Simulation summary

compound  symmetry  case  theory  remark  result  experimental value
antifluorite potassium oxide  Fm-3m  (211) face  r2SCAN meta-GGA  -  surface energy 0.41 J/m²  -
In3O4  Fd-3m  -  r2SCAN meta-GGA  -  shear modulus 36 GPa; Young's modulus 100 GPa  -
AgCd2AlS4  Pmn21  light: 638, lifetime: 1, gap: HSE06, bands: semilocal  HSE06, with r²SCAN's spin-orbit correction  -  computed band gap in the cell 2.64 eV  -
Cd4SeS3  Pmn21  (210) surface  r²SCAN+rVV10  -  surface energy 0.50 J/m²  -
TlBiP2S6  P21  -  r²SCAN+rVV10  -  shear modulus 13 GPa; Young's modulus 34 GPa  -
ZrMnPt6  P4/mmm  -  r2SCAN meta-GGA  -  volume 15.6 Å³ per atom  -
Zr6NiBi2  P-62m  temperature: 300  r2SCAN meta-GGA  without scattering by electrons; metallic, and in good metals electrons carry most of the heat; the lattice part leaves out scattering by electrons, so may be too high  lattice thermal conductivity in its best direction at 300 K by the Boltzmann equation in r2SCAN 6.96 W/(m K); mean lattice thermal conductivity with one isotope of each element at 300 K by the Boltzmann equation in r2SCAN 5.98 W/(m K); lattice thermal conductivity along a at 300 K by the Boltzmann equation in r2SCAN 5.22 W/(m K); lattice thermal conductivity along b at 300 K by the Boltzmann equation in r2SCAN 5.22 W/(m K); lattice thermal conductivity along c at 300 K by the Boltzmann equation in r2SCAN 6.96 W/(m K)  -
Heusler Fe2MnAl  Fm-3m  -  OFR2  -  net magnetic moment 0.00 μB per atom  saturation moment per atom 0.395 μB (L2_1)
Cu2FeI4  I-42m  -  HSE06 hybrid DFT  -  net magnetic moment 0.00 μB per atom  -
Mg3WO6  R3  -  HSE06 hybrid DFT  -  volume 10.5 Å³ per atom  -
Cr2Te3 (chromium(III) telluride)  P-31c  -  r2SCAN meta-GGA  -  density 6.28 g/cm³; energy above competing phases -8 meV/atom; cohesive energy 3.22 eV/atom; states at Fermi level 0.23 per eV per atom  density 7 g/cm³
Ba2OTe  P4/nmm  (001) face  r2SCAN meta-GGA  -  ionization potential 4.09 eV  -
BaZrN2  P4/nmm  -  HSE06 hybrid DFT  -  bulk modulus in HSE06 108.8 GPa; shear modulus in HSE06 44 GPa; Young's modulus in HSE06 117 GPa  -
CuBe2GaTe4  I-42m  -  HSE06+D3  -  formation energy -0.38 eV per atom  -
Al2VO5  C2/c  -  r²SCAN+U  -  bulk modulus 127 GPa  -
Sr3AsN  Pm-3m  (100) face  r2SCAN meta-GGA  may be polar  surface energy 0.81 J/m²  -
Cu2HgGeSe2S2  C2  -  r²SCAN+rVV10  -  shear modulus 26 GPa; Young's modulus 69 GPa  -
alpha-vanadyl sulfate  -  -  the RPA on formation and cohesion (on r²SCAN's orbitals)  from bcc V and O2 molecules  formation energy by the RPA -1.833 eV per atom  VO(SO4) (phase not stated): formation enthalpy -1309 kJ/mol (298 K)
Hf5Ge3  P63/mcm  -  r2SCAN meta-GGA  -  shear modulus 82 GPa; Young's modulus 206 GPa  -
Zr2V2C3  C2/m  -  r2SCAN meta-GGA  -  volume 12.4 Å³ per atom  -
Hf2Ti3Ge4  P21/c  -  r2SCAN meta-GGA  -  net magnetic moment 0.00 μB per atom  -
Bi12SnO20  I23  (301) surface  r2SCAN meta-GGA  -  surface energy 0.60 J/m²  -
Ta3Al2Si4  Fddd  (331) face  r2SCAN meta-GGA  -  surface energy 2.15 J/m²  -
MgBeS2  I-42d  -  r2SCAN meta-GGA  -  formation energy -1.39 eV per atom  -
CaAl2Sb2O7  R32  -  AFQMC on cohesion (against r²SCAN)  -  correction by AFQMC to the cohesive energy -0.03 eV per atom  -
beta-sodium gallate  -  -  the RPA on the volume (on PBEsol's orbitals)  -  volume by the RPA 13.18 Å³ per atom  volume 13.12 Å³/atom (diffraction)
Tl4SI2  Pbam  (201) face  r²SCAN+rVV10  -  surface energy 0.22 J/m²  -
Nb5Si3 (pentaniobium trisilicide)  I4/mcm  -  r2SCAN meta-GGA  -  computed band gap 0.00 eV  band gap 0 eV (metallic, no gap)
wurtzite-stannite Cu2CdSiS4  -  -  r²SCAN+rVV10  -  density 4.35 g/cm³; energy above competing phases -16 meV/atom; cohesive energy 3.98 eV/atom  density 4.27 g/cm³ (orthorhombic, X-ray density)
Ga2AlAsSe3  Cm  (20-1) face  r²SCAN+rVV10  -  surface energy 0.65 J/m²  -
Cr5Ga  Cmmm  (131) face  r2SCAN meta-GGA  -  surface energy 2.19 J/m²  -
TbFe2Al  P-3m1  (10-11) face  r2SCAN meta-GGA  -  surface energy 1.59 J/m²  -